mercury telluride (HgTe), (110)-cut slab, ca. 12 Å thick | HSE06@PBE | ionization potential 5.17 eV
chalcopyrite CuInSe2 (space group I-42d), (110) surface, 4.1 Å film | PBEsol | ionization potential 5.32 eV [observed: CuInSe2 (I-42d): ionisation energy = 5.65 eV (single crystal, (011) face, photoelectron spectroscopy)]
ordered CdS₀.₇₅Se₀.₂₅(010) surface (space group Cm), d_slab = 6.4 Å | PBE | ionization potential 6.00 eV
InGaAlP3 (space group P3m1), (11-20) surface, 8.0 Å film | HSE06@PBE | ionization potential 5.91 eV
Ga-Al-Bi compound GaAl₂Bi₃ (space group Imm2), (010)-oriented surface, d_slab = 13.5 Å | r²SCAN | ionization potential 4.38 eV
B4N3P (space group R-3m), sheet, 2 layers | PBE+D3(BJ) | ionization potential 5.99 eV
Pt₂GeCO₂(010) surface (space group Pc), d_slab = 10.8 Å | PBEsol | ionization potential 6.19 eV
hexagonal antiperovskite Ba₃NSb(112̄0) surface, d_slab = 15.2 Å | RPBE | ionization potential 1.27 eV
cadmium oxide (CdO) (space group F4̄3m), (110)-oriented surface, d_slab = 5.5 Å | RPBE+D3 | ionization potential 5.42 eV
BiSbI₆ (space group R3), two-dimensional structure, 2-layer | r2SCAN+D3(BJ) | ionization potential 6.35 eV
rock-salt KCl(001) surface (space group Fm3̄m), d_slab = 18.7 Å | HSE06 | ionization potential 7.22 eV [observed: KCl (Fm-3m): ionisation energy = 8.72 eV (photoelectric threshold)]
monoclinic HfO₂(001) surface, d_slab = 10.3 Å | PBE | ionization potential 7.10 eV